Simulation summary

| Crystal | Symmetry | observed | Functional | Volume [Å³ per atom] |
|---|---|---|---|---|
| Ga$_{12}$O$_{19}$Sr | No. 186 | - | HSE06 | 10.4 |
| monoclinic C$_{2}$Ca-III | - | C2Ca (P-1): volume = 16.32 Å³/atom (diffraction) | HSE06 | 16.2 |
| Hf$_{3}$Ni$_{3}$Sb$_{4}$ | No. 220 | - | optB88-vdW | 18.8 |
| IO$_{5}$Sm | No. 15 | - | r²SCAN+rVV10 | 14.2 |
| CuGeNO | No. 26 | - | r2SCAN | 13.2 |
| BCNiSc | No. 129 | - | PBEsol | 10.4 |
| AuGeSc | No. 186 | volume = 18.34 Å³/atom (diffraction) | r2SCAN | 18.7 |
| HfSb$_{2}$Sr | No. 166 | - | r²SCAN+rVV10 | 29.6 |
| Pt$_{3}$Sr$_{2}$ | No. 64 | - | r2SCAN | 23.2 |
| rhombohedral Sb$_{2}$Te$_{3}$ | - | volume = 31.97 Å³/atom (302 K, diffraction) | r2SCAN | 34.2 |
| AgPm$_{2}$ | No. 123 | - | r2SCAN | 28.7 |
| Cd$_{12}$Li$_{3}$NaSr$_{2}$ | No. 187 | - | r2SCAN | 24.1 |